First-principles data

An isolated sheet of elemental phosphorus (P) (+1.6% uniaxial strain along a shortest lattice vector) was studied in PET-OMat-S (machine-learned potential) (remark: without LO-TO splitting), where its highest zone-center phonon frequency equals 450 cm⁻¹. Within PET-OMAD-S (machine-learned potential), As1 Ga2 N1 (space group No. 156) is found to have a volume of 17 Å³ per atom. Hf1 O4 Sn1 (space group No. 216) was studied in DFT-LDA, where its volume equals 29 Å³ per atom. Within GW (G0W0@PBE), Cd2 Mg1 S3 (space group No. 156) is found to have a calculated band gap of 2.6 eV. Within r²SCAN, Hf1 Nb1 Te4 (space group No. 10) (remark: doubtful: it includes the strain energy of another functional's geometry) is found to have a formation energy of -0.7 eV per atom. CdTe (space group P63mc) was studied in MACE-MPA-0 (machine-learned potential), where its volume equals 37 Å³ per atom. In the lab, CdTe (F-43m) shows a volume of 34.01 Å³/atom (diffraction). Within TPSS, Pt1 Ru2 (space group No. 189) is found to have a calculated band gap of 0.0 eV. BST 50/50 (BaSrTi<sub>2</sub>O<sub>6</sub>) (space group No. 99) was studied in GGA-PBEsol, where its formation energy equals -3.2 eV per atom.